At the r²SCAN level, RuIr3 (space group No. 123) shows a ρab (phonon-limited, 300 K) of 6.119 μΩ·cm, a ρph(300 K) along c of 6.761 μΩ·cm, an electron-phonon coupling parameter of 0.489 and a mean free path le of conduction electrons at 300 K of 7.076 nm.
According to r²SCAN, Ni3RuSi8 (space group No. 221) (+2.4% (001) biaxial strain, out-of-plane dimension fixed) has a ρab (phonon-limited, 300 K) of 14.03 μΩ·cm, a ρph(300 K) along c of 14.95 μΩ·cm, an electron-phonon coupling parameter of 0.266 and a mean free path le of conduction electrons at 300 K of 15.45 nm.
At the r²SCAN level, Cu2TiSb (space group No. 123) shows a ρab (phonon-limited, 300 K) of 15.31 μΩ·cm, a ρph(300 K) along c of 26.04 μΩ·cm, an electron-phonon coupling parameter of 0.251 and a mean free path le of conduction electrons at 300 K of 8.354 nm.
According to r²SCAN, AlZn2Y3Mg3 (space group No. 189) has a ρab (phonon-limited, 300 K) of 90.09 μΩ·cm, a ρph(300 K) along c of 17.83 μΩ·cm, an electron-phonon coupling parameter of 0.301 and a mean free path le of conduction electrons at 300 K of 6.315 nm.
At the GGA-PBEsol level, C14 Be2Mo (space group P63/mmc) shows a ρab (phonon-limited, 300 K) of 27.84 μΩ·cm, a ρph(300 K) along c of 16.15 μΩ·cm, an electron-phonon coupling parameter of 0.353 and a mean free path le of conduction electrons at 300 K of 7.112 nm.
According to GGA-PBEsol, PdAu (space group No. 141) (at the lattice parameters of PtPd) has a ρab (phonon-limited, 300 K) of 3.388 μΩ·cm, a ρph(300 K) along c of 3.889 μΩ·cm, an electron-phonon coupling parameter of 0.105 and a mean free path le of conduction electrons at 300 K of 39.16 nm. In the lab, unstrained PdAu (alloy, Fm-3m) shows a resistivity of 23.53 μΩ cm (293 K, recommended value from a critical evaluation of measurements).
At the r²SCAN level, AgLaMgSi2 (space group No. 119) shows a ρab (phonon-limited, 300 K) of 47.28 μΩ·cm, a ρph(300 K) along c of 35.03 μΩ·cm, an electron-phonon coupling parameter of 0.354 and a mean free path le of conduction electrons at 300 K of 6.396 nm.
At the GGA-PBEsol level, Sn2Sc2La2N (space group No. 139) (at the lattice parameters of La2Sc2Ge2N) shows a ρab (phonon-limited, 300 K) of 78.54 μΩ·cm, a ρph(300 K) along c of 68.77 μΩ·cm, an electron-phonon coupling parameter of 0.277 and a mean free path le of conduction electrons at 300 K of 3.459 nm.
At the r²SCAN level, Cu2SrBaSi2 (space group No. 164) (at the lattice parameters of BaCaCu2Si2) shows a ρab (phonon-limited, 300 K) of 18.28 μΩ·cm, a ρph(300 K) along c of 157.5 μΩ·cm, an electron-phonon coupling parameter of 0.426 and a mean free path le of conduction electrons at 300 K of 5.135 nm.
At the r²SCAN level, Al6GaCuLa2 (space group No. 99) shows a ρab (phonon-limited, 300 K) of 31.93 μΩ·cm, a ρph(300 K) along c of 49.59 μΩ·cm, an electron-phonon coupling parameter of 0.267 and a mean free path le of conduction electrons at 300 K of 9.584 nm.
At the GGA-PBEsol level, Sc2O (space group No. 164) shows a ρab (phonon-limited, 300 K) of 49.40 μΩ·cm, a ρph(300 K) along c of 47.27 μΩ·cm, an electron-phonon coupling parameter of 0.501 and a mean free path le of conduction electrons at 300 K of 2.885 nm.
According to GGA-PBEsol, L11 AgPd has a ρab (phonon-limited, 300 K) of 3.143 μΩ·cm, a ρph(300 K) along c of 2.321 μΩ·cm, an electron-phonon coupling parameter of 0.133 and a mean free path le of conduction electrons at 300 K of 43.01 nm.